{"formula": "Mo₂ReS₄Se₂", "sg": "Cm", "xc": "rev-vdW-DF2", "remark": "doubtful: the average over energy may be far from the value at the Fermi level itself, and can even change the other way", "electronic density of states near the Fermi level (within about 0.2 eV) [states/eV per atom]": 0.579}
{"formula": "Lu₂O₅Sr₃Te", "sg": "P4/mmm", "xc": "SCAN", "computed lowest direct band-gap energy E_dir [eV]": 2.767}
{"formula": "GeHfO₄", "sg": "P-4m2", "xc": "DFT (PBEsol)", "softest optical mode frequency at q = 0 (negative if unstable) [1/cm]": -69.26}
{"formula": "C₆H₈I₄Hg₂N₂", "sg": "P-1", "case": "at 8 gigapascals", "xc": "rVV10", "computed E_gap [eV]": 1.08}
{"formula": "Cd3MnS3Se", "sg": "Amm2", "case": "+2% biaxial strain in the (001) plane", "xc": "HSE06 hybrid DFT", "computed E_gap [eV]": 1.83}
{"formula": "Al₃Au₇", "sg": "C2/m", "case": "lattice fixed to that of Pd₇Al₃", "xc": "HSE06 hybrid DFT", "computed E_gap [eV]": 0.00}
{"formula": "CaLuMg₆", "sg": "P-6m2", "xc": "PBEsol+U", "electronic density of states near the Fermi level (within about 0.2 eV) [states/eV per atom]": 0.767, "G_H [GPa]": 15.60, "polycrystalline Young's modulus (Hill) [GPa]": 40.99, "stiffness matrix element C11 [GPa]": 55.00, "stiffness matrix element C12 [GPa]": 38.40, "stiffness matrix element C13 [GPa]": 15.64}
{"formula": "PdCuSn6", "sg": "R-3", "case": "on the lattice of PdAuSn6", "xc": "DFT (PBEsol)", "remark": "doubtful", "electronic density of states near the Fermi level (within about 0.2 eV) [states/eV per atom]": 0.437}
{"formula": "Mn2Fe5Ga", "sg": "I4/mmm", "xc": "DFT (PBEsol)", "remark": "without LO-TO splitting", "maximum zone-center phonon frequency (no LO-TO splitting) [1/cm]": 302}
{"formula": "O₅TaV", "sg": "Pmc2₁", "xc": "LAK", "remark": "doubtful", "hole eff. mass (directional harmonic avg.) [mₑ]": 6.151}
{"formula": "Al₃Ni₂Ru", "sg": "P-3m1", "case": "biaxially strained by +0.75% in the (11-20) plane", "xc": "HSEsol", "computed E_gap [eV]": 0.00}
{"formula": "GaAl3P2Sb2", "sg": "Cm", "xc": "r2SCAN meta-GGA", "cell volume per atom [A^3/atom]": 24.6}
{"formula": "Mg₂O₈SrTa₂", "sg": "R3m", "xc": "PBE0", "computed E_gap [eV]": 5.72}
{"formula": "Fe₆SiZn", "sg": "P-6m2", "xc": "WC", "computed E_gap [eV]": 0.00}
{"formula": "Zr4Te3SeH4I4", "sg": "R3m", "xc": "r²SCAN+rVV10", "crystallographic density D_x [g/cm³]": 6.149, "mean nearest-neighbour (NN) spacing [Å]": 2.533, "unit-cell edge length a [Å]": 7.496, "unit cell dimension c [Å]": 22.29, "average nearest-neighbor distance at the 3-coordinate Zr site [Å]": 2.165}
{"formula": "GeRu₂Si", "sg": "P2₁", "xc": "HSE06@PBE", "computed E_gap [eV]": 0.37, "observed": "RuSi0.5Ge0.5 (alloy, P213): band gap = 0.2 eV (electrical transport)"}
{"formula": "Cu₉Pd₂Pt", "sg": "I4/mmm", "case": "I4/mmm ordering, 67% unlike pairs", "xc": "MACE-MPA-0 (machine-learned potential)", "K_0 [GPa]": 147}
{"formula": "C₆H₁₆CoN₁₀O₈", "sg": "P-1", "case": "biaxially strained by +2.4% in the (001) plane", "xc": "HSE06+D3", "longest O–X distance (X = first-shell neighbor) [Å]": 1.264}
{"formula": "CdO₄Sn₃", "sg": "Amm2", "xc": "r²SCAN+rVV10", "formation energy from the elements [eV/atom]": -1.32}
{"formula": "AlCuS₂", "sg": "Pmn2₁", "xc": "DFT-LDA", "computed E_gap [eV]": 0.34, "observed": "AlCuS2 (chalcopyrite, I-42d): band gap = 3.49 eV (direct)"}
{"formula": "Cu2GaAlS2Se2", "sg": "C2", "xc": "r2SCAN meta-GGA", "unit-cell edge length a [Å]": 7.706, "b [Å]": 10.79, "unit cell dimension c [Å]": 5.438, "crystallographic density D_x [g/cm³]": 4.621, "mean nearest-neighbour (NN) spacing [Å]": 2.315, "lattice angle β of the conventional cell [deg]": 134.9}
{"formula": "WMo3S6Se2", "sg": "Imm2", "case": "at 1 GPa", "xc": "r²SCAN+D3(BJ)", "cell volume per atom [A^3/atom]": 18.2}
{"formula": "AsOS₂Sc₃", "sg": "C2/m", "xc": "r2SCAN meta-GGA", "formation energy from the elements [eV/atom]": -2.27}
{"formula": "CoCuF₆Rh", "sg": "P312", "xc": "DFT-LDA", "magnetic moment per atom [μ_B/atom]": 0.33}